Simulation summary

ordered Sr0.5Ca0.5O(11-20) surface (P-6m2, hexagonal), 3.4 Å thin film by PBE+D3(BJ) -> VBM depth below vacuum 1.7 eV
rutile titanium dioxide(101) surface, 7.5 Å thin film by PBE -> VBM depth below vacuum 6.5 eV; vs measured: TiO2 (P42/mnm): ionisation energy 8 eV ((110) face)
Al2 N1 P1(11-20) surface (P3m1, trigonal), 3.5 Å thin film by r2SCAN -> VBM depth below vacuum 6.0 eV
C1 Mo1 W1 (P3m1, trigonal) by PET-MAD-S 1.6 (machine-learned potential) -> c44 113.0 GPa, ν_H 0.311, v_L (polycrystal) 5.932 km s⁻¹, polycrystalline transverse sound velocity 3.106 km s⁻¹, θ_D from the mean sound velocity 446.0 K
ordered ScTa0.5Nb0.5N2O (Amm2, orthorhombic) by revPBE (remark: doubtful: it includes the strain energy of another functional's geometry) -> ΔE_f -1.7 eV atom⁻¹
cubic BaSnO3 (Pm-3m), V substituting for Sn, 1 in 8 by r2SCAN -> computed max. energy gap near E_F 1.772 eV, computed energy of the lowest unoccupied state relative to the highest occupied state 0.000 eV; vs measured: undoped BaSnO3 (cubic perovskite, Pm-3m): band gap 2.99 eV (single crystal, 300 K, optical absorption)
ScIn2Cu3O6 (C2/m), (010) surface, 14.8 Å film by PBEsol -> VBM depth below vacuum 4.4 eV
α-germanium telluride(11-20) surface, 8.4 Å thin film by PBE -> average distance from each atom to its closest neighbor 2.807 Å, distance between the top and bottom atomic planes of the slab 6.533 Å, shortest nearest-neighbor distance 2.807 Å
ilmenite-type ZnSnO3 (R-3), B substituting for Zn, 1 in 8 by PBEsol -> substitution energy 0.3 eV
calcium monosilicide, (100) surface slab, t ≈ 11 Å, outermost Ca atoms replaced with Sr by PBEsol -> electronic density of states near the Fermi level (within about 0.2 eV) 0.524 states/eV per atom
Co1 Ge1 Pd1 Si1(110) surface (P4mm, tetragonal), 7.0 Å thin film by LDA -> workfunction 4.9 eV
ordered CdS0.5Te0.25Se0.25 (I-42m, tetragonal) by PBE+D3(BJ) -> atomic volume 28 Å³/atom
NiO (Fm-3m), (001) surface, 4.1 Å film by PBEsol (remark: not the ground state) -> surface energy 0.7 J/m2
F1 H3 Na4(110) surface (P4/mmm, tetragonal), 4.7 Å thin film by PBE (remark: doubtful: it includes the strain energy of another functional's geometry) -> surface energy 0.2 J/m2
C2 Ta1 V1, (11-20) surface slab, t_film ≈ 9 Å, surface ∥ parent {110}_cubic, outermost V → W by WC -> electronic density of states near the Fermi level (within about 0.2 eV) 0.442 states/eV per atom
Mg2AlIn (P2/m) by PBEsol -> polycrystalline transverse sound velocity 2.400 km s⁻¹, θ_D from the mean sound velocity 289.1 K
Ag1 In1 Sn1(11-20) surface (P3m1, trigonal), 5.1 Å thin film by PBE -> electronic density of states near the Fermi level (within about 0.2 eV) 0.522 states/eV per atom
SnSi2Ge3 (P2), B substituting for Si (site 1 of 3), 1 in 8 by PBEsol -> cell parameter a 5.635 Å, unit-cell edge length b 5.720 Å, length of lattice vector c 8.927 Å, ⟨d_NN⟩ (dopant site, 4-fold coordination) 2.137 Å, atomic volume change ΔΩ/Ω_0 -3.531 %
MgCdTe2 (P3m1), (11-20) surface, 4.6 Å film by PBE -> average distance from each atom to its closest neighbor 2.762 Å, distance between the top and bottom atomic planes of the slab 2.841 Å, shortest nearest-neighbor distance 2.747 Å
GaAlN2 (P3m1), (11-20) surface, 7.9 Å film by HSE06@PBE -> computed E_gap 3.3 eV
InGa2Al2AsSb4 (C2) by PBE0@PBE -> computed E_gap 1.5 eV
ordered Ge0.4Si0.6(100) surface (C2/m, monoclinic), H-terminated 9.8 Å slab by SevenNet-0 (machine-learned potential) -> γ (relative to bulk and molecular H2) 0.130 J/m2
C1 Mo1 N1 Nb1 (P3m1, trigonal), neutral missing Mo atom, cell size N_atoms = 36 by PBE -> average outward breathing displacement of the defect's nearest neighbours 0.113 Å, maximum host-atom displacement 0.143 Å
ordered Si0.5Ge0.5CO4 (P1, triclinic) by PBEsol -> calculated density 2.850 g/cm3, average distance from each atom to its closest neighbor 1.456 Å, cell parameter a 4.452 Å, unit-cell edge length b 6.146 Å, length of lattice vector c 6.342 Å, mean interatomic distance between silicon and its 4 nearest neighbouring atoms 1.648 Å
Co1 Ge2 Ni1(010) surface (Pmc21, orthorhombic), 11.9 Å thin film by LDA (remark: doubtful: it includes the strain energy of another functional's geometry) -> surface energy 2.2 J/m2
vanadium tetrafluoride (P21/c, monoclinic) by PBE+D3(BJ) -> atomic volume 13 Å³/atom; vs measured: volume 12.83 Å³/atom (diffraction)
Ba1 S2 Sn1, (010) surface slab, with a thickness of about 12 Å by PBEsol -> conduction band minimum below the vacuum level 2.0 eV
rock salt aluminum phosphide (Fm-3m, cubic) by rSCAN -> electronic density of states near the Fermi level (within about 0.4 eV) 0.274 states/eV per atom
Sc4O3Se3 (R32) by PBE -> harmonic mean of the directional hole effective masses 0.472 m0, Hill-averaged shear modulus G_H 39.42 GPa, E_Hill 104.8 GPa, c11 161.2 GPa, c12 90.35 GPa, c13 68.66 GPa
copper gallium sulfide (P4/mmm, tetragonal) by PBEsol -> electronic density of states near the Fermi level (within about 0.4 eV) 0.363 states/eV per atom
Al2PAs (R3m), (11-20) surface, 11.8 Å film by PBE -> VBM depth below vacuum 5.6 eV
Al3 Ga2 In1 N6 (P1, triclinic) by LDA -> mixing energy relative to AlGaN2 and AlInN2 in the Cm structure 12.86 meV atom⁻¹